At the WC level, Ba₂Bi₂O₅ [P2₁/c] shows a calculated band gap of 2.02 eV.

At the GGA-PBE level, Mn₃Co₃Ge₂ [Amm2] shows a ΔE_f of -0.07 eV/atom.

According to SevenNet-0 (machine-learned potential), a sheet of In₂SeS (isotropic in-plane strain of +1%) has a strain energy of 1.420 meV/atom and a mean in-plane stress (σ_xx + σ_yy)/2 (negative in compression) of 0.634 N/m.

According to GGA-PBE, ZrW₂TiSi₄ [Pmm2] (at 4 GPa) has a volume of 15.4 Å³ per atom.

At the HSE level, Ga₃PAs₂ [P3m1] shows a calculated band gap of 1.43 eV.

According to GGA-PBE, MnFe₃Pd₂Pt₂ [P4mm] (ε_[001] = -1.2%, uniaxial) has a volume of 14.1 Å³ per atom.

According to GGA-PBEsol, Al₂PAs [Pm] (with the lattice vectors of Ga₂PAs) has a calculated E_g (direct) of 1.238 eV.

According to GGA-PBE, a sheet of Ge (remark: doubtful) has a workfunction of 4.73 eV.

At the GGA-PBEsol level, LiCo₂GaO₄ [C2/m] (biaxially strained by +3% in the (001) plane) shows a strain energy of 9.473 meV/atom and a mean in-plane stress σ_∥ (positive = tensile) of 5.221 GPa.

At the DFT-LDA level, Co₂Pt₅NiSi₈ [Cm] shows a density of states within about 0.4 eV of the Fermi energy of 0.252 states/eV per atom.

According to r²SCAN, beta-MgPd₃ [Pm-3m] has a volume of 15.2 Å³ per atom.

According to PET-MAD-S 1.6 (machine-learned potential), CdMg₅Te₆ [C2] (ε_[010] = +1%, uniaxial) has a strain energy of 0.577 meV/atom and a σ_uniaxial (tensile > 0) of 0.644 GPa.

According to GW (G0W0 from PBE), GaAl2PAs2 [P3m1] (at 3 GPa) has a calculated band gap of 1.79 eV.

According to GW (G0W0 from PBE), Rb₂Mg₂SbBi [P4mm] (ε_[001] = +1%, uniaxial) has a calculated E_g (direct) of 0.958 eV.

At the MACE-MPA-0 (machine-learned potential) level, InScMn₂O₆ [P-3m1] (remark: without LO-TO splitting) shows a highest phonon wavenumber at q = 0 (without LO–TO splitting) of 667 cm^-1.

At the GGA-PBEsol level, La2Ru3Fe3Si4 [P2/m] shows a density of states within about 0.4 eV of the Fermi energy of 0.853 states/eV per atom, a degree of spin polarisation around E_F of -41.79 % and a max. atomic spin moment m_s of 1.381 μ_B.

At the PET-OMAD-S (machine-learned potential) level, CuPt-ordered InGaAs₂ shows a volume of 25.5 Å³ per atom.

At the r²SCAN level, Sr3HfVO7 [I4mm] shows a net spin moment of 0.08 Bohr magnetons per atom.

At the PET-MAD-S 1.6 (machine-learned potential) level, cubic rubidium magnesium fluoride shows a volume of 13.3 Å³ per atom.

According to optB88-vdW, NbWS₃Se [P3m1] (remark: doubtful: it includes the strain energy of another functional's geometry) has a ΔE_f of -1.03 eV/atom.

According to PBE+D4, a sheet of indium monotelluride (with the lattice vectors of InSe) has a calculated band gap of 1.08 eV.

At the WC level, Ba2TiFeO6 [P4/mmm] (on the lattice of Sr2TiFeO6) shows a calculated band gap of 0.00 eV.

According to PET-OMAD-S (machine-learned potential), silver indium telluride [R3m] (biaxially strained by -1.6% in the (11-20) plane) has a volume of 26.2 Å³ per atom. As measured, unstrained AgInTe2 (I-42d) has a volume of 33.02 Å³/atom (diffraction).

At the PBE0@PBE level, WMoO₆ [Pm] (+2% (001) biaxial strain, out-of-plane dimension fixed) shows a calculated E_g (direct) of 4.885 eV.

According to HSE06@PBE, SnSi₂O₆ [C222] (with the lattice vectors of GeSi₂O₆) has a calculated band gap of 5.12 eV.

At the r²SCAN level, ThAu [Cmcm] (-1.5% biaxial strain in the (001) plane) shows a calculated band gap of 0.00 eV.

At the MEAM (force field) level, rock-salt TiN [Fm-3m] (+0.5% uniaxial strain along [110]) shows a volume of 9.6 Å³ per atom. Experiment gives unstrained TiN (Fm-3m) a volume of 9.49 Å³/atom (diffraction).

According to r²SCAN, HfNbRe2 [C2/m] (on the lattice of TaNbRe2) has a density of states within about 0.2 eV of the Fermi energy of 0.496 states/eV per atom and an average Fermi velocity of 6.306 10⁵ m/s.

According to GFN1-xTB (tight binding), SnSi₂Ge₃ [P3m1] (ε_[1-100] = +0.8%, uniaxial) has a strain energy of 0.400 meV/atom and a σ_uniaxial (tensile > 0) of 0.665 GPa.

At the GGA-PBE level, Ga₄P₂AsSb [Pmm2] (biaxially strained by -1% in the (100) plane) shows an a-axis length of 4.080 angstrom, a unit cell dimension b of 8.042 angstrom, a lattice parameter c of 5.678 angstrom, a density ρ of 4.791 g/cm^3, a mean NN distance of 2.441 angstrom and a shortest P–neighbor distance in the first coordination shell of 2.407 angstrom.

According to PET-OMAD-S (machine-learned potential), CuIn₅Se₈ [P-42m] (biaxially strained by -1% in the (001) plane) has a volume of 26.9 Å³ per atom.

At the r²SCAN level, calcium titanate [Amm2] shows a density ρ of 3.893 g/cm^3, a mean NN distance of 1.972 angstrom, an a-axis length of 3.835 angstrom, a unit cell dimension b of 5.448 angstrom, a lattice parameter c of 5.551 angstrom and a minimum distance from Ti to any other atom of 1.842 angstrom. Experimentally, CaTiO3 (Pnma) has a density of 3.98 g/cm³ (298 K).